{"formula": "Sr₂TiAlO₆", "sg": "Fm3̄m, no. 225", "xc": "r2SCAN meta-GGA", "a-axis lattice constant [Å]": 7.703}
{"formula": "Hf₄Co₇Ge₆", "sg": "Im3̄m, no. 229", "case": "substitutional Sn impurity at the Co site (6-fold site), 1 in 14", "xc": "r2SCAN meta-GGA", "a-axis lattice constant [Å]": 7.888, "mean dopant-site bond length (CN = 6) [Å]": 2.671, "lattice volume change on a per-atom basis [%]": 4.240}
{"formula": "Li2UN2", "sg": "P-3m1", "xc": "DFT (PBEsol)", "a-axis lattice constant [Å]": 3.448, "unit cell dimension c [Å]": 5.480, "density [g/cc]": 8.236, "mean distance to the closest neighbouring atom [Å]": 2.147, "smallest interatomic separation [Å]": 2.100}
{"formula": "chalcopyrite ZnGeAs₂", "case": "substitutional Cl impurity at the As site, 1 in 16", "xc": "r2SCAN meta-GGA", "a-axis lattice constant [Å]": 5.701, "unit cell dimension c [Å]": 11.29, "mean dopant-site bond length (CN = 4) [Å]": 2.660, "lattice volume change on a per-atom basis [%]": 1.739}
{"formula": "Mn23C6", "sg": "Fm-3m", "case": "Co substituting for Mn (3-fold site), 1 in 23", "xc": "DFT (PBEsol)", "remark": "doubtful", "a-axis lattice constant [Å]": 10.23, "mean dopant-site bond length (CN = 3) [Å]": 2.033, "lattice volume change on a per-atom basis [%]": -0.473}
{"formula": "Y4Zn3In", "sg": "R-3m", "case": "Hg substituting for In, 1 in 4", "xc": "r2SCAN meta-GGA", "a-axis lattice constant [Å]": 5.106, "unit cell dimension c [Å]": 25.09, "mean dopant-site bond length (CN = 14) [Å]": 3.365, "lattice volume change on a per-atom basis [%]": -0.294}
{"formula": "ordered In₀.₅Ga₀.₅P₀.₂₅As₀.₇₅", "sg": "Fmm2, no. 42", "xc": "r2SCAN meta-GGA", "a-axis lattice constant [Å]": 8.215, "lattice constant b [Å]": 8.240, "unit cell dimension c [Å]": 11.74}
{"formula": "Nb5Mo4Fe", "sg": "P4/mmm", "xc": "DFT (PBEsol)", "a-axis lattice constant [Å]": 3.174, "unit cell dimension c [Å]": 15.73, "density [g/cc]": 9.472, "mean distance to the closest neighbouring atom [Å]": 2.733, "smallest interatomic separation [Å]": 2.691}
{"formula": "CaRh₃O₄", "sg": "Pm3̄n, no. 223", "case": "substitutional N impurity at the O site, 1 in 16", "xc": "r2SCAN meta-GGA", "a-axis lattice constant [Å]": 5.684, "mean dopant-site bond length (CN = 3) [Å]": 1.882, "lattice volume change on a per-atom basis [%]": 0.073}
{"formula": "BeCu₂SiS₄", "sg": "I4̄2m, no. 121", "xc": "r2SCAN meta-GGA", "a-axis lattice constant [Å]": 5.006, "unit cell dimension c [Å]": 10.60}
{"formula": "Au5Ga2Ge2", "sg": "C2/m", "case": "Cd substituting for Ga, 1 in 6", "xc": "r2SCAN meta-GGA", "a-axis lattice constant [Å]": 13.07, "lattice constant b [Å]": 3.785, "unit cell dimension c [Å]": 8.659, "mean dopant-site bond length (CN = 10) [Å]": 2.959, "lattice volume change on a per-atom basis [%]": 0.637}
{"formula": "CaBiBS₄", "sg": "P1̄, no. 2", "xc": "r²SCAN+D3(BJ)", "a-axis lattice constant [Å]": 6.142, "lattice constant b [Å]": 7.141, "unit cell dimension c [Å]": 8.507}
{"formula": "VPt₇", "sg": "I4/mmm, no. 139", "xc": "r2SCAN meta-GGA", "a-axis lattice constant [Å]": 3.908, "unit cell dimension c [Å]": 15.73, "density [g/cc]": 19.58, "mean distance to the closest neighbouring atom [Å]": 2.729, "smallest interatomic separation [Å]": 2.716}
{"formula": "Cu2ZnAlTe4", "sg": "Fmm2", "xc": "r2SCAN meta-GGA", "a-axis lattice constant [Å]": 8.406, "lattice constant b [Å]": 8.426, "unit cell dimension c [Å]": 12.23, "density [g/cc]": 5.598, "mean distance to the closest neighbouring atom [Å]": 2.582, "mean interatomic distance between zinc and its 4 nearest neighbouring atoms [Å]": 2.639}
{"formula": "Co₃PdNi", "sg": "R3m, no. 160", "xc": "DFT (PBEsol)", "a-axis lattice constant [Å]": 2.542, "unit cell dimension c [Å]": 30.61, "density [g/cc]": 9.942, "mean distance to the closest neighbouring atom [Å]": 2.450, "smallest interatomic separation [Å]": 2.424}
{"formula": "NaPd₃Ge₂", "sg": "Imma, no. 74", "case": "substitutional Cd impurity at the Pd site (site 2 of 2), 1 in 18", "xc": "r2SCAN meta-GGA", "a-axis lattice constant [Å]": 7.348, "lattice constant b [Å]": 10.03, "unit cell dimension c [Å]": 5.804, "mean dopant-site bond length (CN = 4) [Å]": 2.680, "lattice volume change on a per-atom basis [%]": 1.056}
{"formula": "ordered SnS₁.₅Se₀.₂₅Te₀.₂₅", "sg": "R3m, no. 160", "xc": "DFT (PBEsol)", "a-axis lattice constant [Å]": 7.580, "unit cell dimension c [Å]": 17.81, "density [g/cc]": 4.911, "mean distance to the closest neighbouring atom [Å]": 2.614, "mean interatomic distance between tin and its 6 nearest neighbouring atoms [Å]": 2.637}
{"formula": "6R-TaS₂", "case": "substitutional Ti impurity at the Ta site (site 1 of 2), 1 in 8", "xc": "r²SCAN+D3(BJ)", "a-axis lattice constant [Å]": 3.345, "unit cell dimension c [Å]": 35.69, "mean dopant-site bond length (CN = 6) [Å]": 2.427, "lattice volume change on a per-atom basis [%]": 0.012}
{"formula": "Pt₃In₂", "sg": "P6₃/mmc, no. 194", "case": "substitutional Re impurity at the Pt site, 1 in 24", "xc": "r2SCAN meta-GGA", "a-axis lattice constant [Å]": 5.605, "unit cell dimension c [Å]": 13.87, "mean dopant-site bond length (CN = 11) [Å]": 2.818, "lattice volume change on a per-atom basis [%]": 0.032}
{"formula": "SrRu2O6", "sg": "P-31m", "case": "N substituting for O, 1 in 18", "xc": "r2SCAN meta-GGA", "a-axis lattice constant [Å]": 5.252, "unit cell dimension c [Å]": 5.126, "mean dopant-site bond length (CN = 2) [Å]": 1.802, "lattice volume change on a per-atom basis [%]": 0.088}
{"formula": "Rb2AgPS4", "sg": "P-1", "xc": "HSE06 hybrid DFT", "a-axis lattice constant [Å]": 6.710, "lattice constant b [Å]": 6.988, "unit cell dimension c [Å]": 11.15, "density [g/cc]": 3.196, "mean distance to the closest neighbouring atom [Å]": 2.435, "smallest interatomic separation [Å]": 2.025, "lab value": "a = 6.6, b = 6.856, c = 10.943 Å (on the paper's own axes)"}
{"formula": "Ti₂O₃", "sg": "Immm, no. 71", "case": "substitutional Zr impurity at the Ti site, 12.5% Zr", "xc": "r2SCAN meta-GGA", "a-axis lattice constant [Å]": 3.010, "lattice constant b [Å]": 3.964, "unit cell dimension c [Å]": 9.112, "mean dopant-site bond length (CN = 6) [Å]": 2.115, "lattice volume change on a per-atom basis [%]": 3.527}
{"formula": "ZrTiSn", "case": "(001) surface slab, about 8 Å thick (on the ordered crystal's own axes)", "xc": "DFT (PBEsol)", "a-axis lattice constant [Å]": 3.955, "mean distance to the closest neighbouring atom [Å]": 2.804, "out-of-plane distance between the outermost atoms [Å]": 4.809}
{"formula": "PtAu₂Cu₄", "sg": "I4/mmm, no. 139", "xc": "r2SCAN meta-GGA", "a-axis lattice constant [Å]": 5.462, "unit cell dimension c [Å]": 7.123}
{"formula": "YAl3C3", "sg": "P63/mmc", "case": "Cd substituting for Al (3-fold site), 1 in 24", "xc": "r2SCAN meta-GGA", "a-axis lattice constant [Å]": 3.442, "unit cell dimension c [Å]": 17.27, "mean dopant-site bond length (CN = 3) [Å]": 2.152, "lattice volume change on a per-atom basis [%]": 1.423}
{"formula": "Sc₄Ir₇Ge₆", "sg": "Im3̄m, no. 229", "case": "substitutional W impurity at the Sc site, 1 in 8", "xc": "r2SCAN meta-GGA", "a-axis lattice constant [Å]": 8.135, "mean dopant-site bond length (CN = 12) [Å]": 2.877, "lattice volume change on a per-atom basis [%]": -0.439}
{"formula": "ScInS₃", "sg": "Cc, no. 9", "case": "substitutional Cl impurity at the S site (next to 2 In and 1 Sc), 1 in 18", "xc": "r²SCAN+D3(BJ)", "a-axis lattice constant [Å]": 3.855, "lattice constant b [Å]": 18.88, "unit cell dimension c [Å]": 6.402, "mean dopant-site bond length (CN = 3) [Å]": 2.651, "lattice volume change on a per-atom basis [%]": 0.211}
{"formula": "InS", "sg": "R3̄m, no. 166", "xc": "HSE06+D3", "a-axis lattice constant [Å]": 3.879, "unit cell dimension c [Å]": 24.91, "density [g/cc]": 4.507, "mean distance to the closest neighbouring atom [Å]": 2.517, "average interlayer spacing [Å]": 8.303, "lab value": "InS (Pnnm): density = 5.18 g/cm³"}
{"formula": "ordered Cd₀.₄Zn₀.₆Se", "sg": "I4̄m2, no. 119", "case": "substitutional Ga impurity at the Zn site (site 1 of 2), 1 in 9", "xc": "r2SCAN meta-GGA", "a-axis lattice constant [Å]": 4.140, "unit cell dimension c [Å]": 29.65, "mean dopant-site bond length (CN = 4) [Å]": 2.561, "lattice volume change on a per-atom basis [%]": 1.502}
{"formula": "Ag₃TaSe₂Te₂", "sg": "Cmm2, no. 35", "xc": "DFT (PBEsol)", "a-axis lattice constant [Å]": 8.512, "lattice constant b [Å]": 9.042, "unit cell dimension c [Å]": 6.200}
{"formula": "PdNiGeSi", "sg": "Pmn2₁, no. 31", "xc": "r2SCAN meta-GGA", "a-axis lattice constant [Å]": 3.372, "lattice constant b [Å]": 5.598, "unit cell dimension c [Å]": 5.977, "density [g/cc]": 7.824, "mean distance to the closest neighbouring atom [Å]": 2.384, "smallest interatomic separation [Å]": 2.345}
{"formula": "Mg₂ScBiO₆", "sg": "R3, no. 146", "case": "substitutional Sn impurity at the Bi site, 1 in 4", "xc": "r2SCAN meta-GGA", "a-axis lattice constant [Å]": 5.282, "unit cell dimension c [Å]": 14.22, "mean dopant-site bond length (CN = 6) [Å]": 2.083, "lattice volume change on a per-atom basis [%]": -0.614}